Ga3Cr10GdC (Fmm2); PBE+U; formation enthalpy: 0.03 eV/atom
SnSb2Te4, sheet, +1.5% biaxial strain in its plane; DFT-PBEsol; calculated E_g: 0.49 eV
Cu2GaAlO4 (P-3m1), +2.4% biaxial strain in the (0001) plane; GW (G₀W₀@PBE) (remark: doubtful: the k-points may have missed a band edge, or a crossing of bands); calculated E_g: 2.49 eV; vs experiment: unstrained CuAl0.5Ga0.5O2 (alloy, R-3m): band gap = 2.84 eV (optical absorption)
PtPdEuAs2 (P4/nmm), (001) biaxial strain, ε = +1.5%; DFT-PBE (remark: doubtful); mean density of states in a window of roughly ±0.2 eV centred on E_F: 0.966 states/eV per atom; DOS spin polarization near E_F: 53.22 %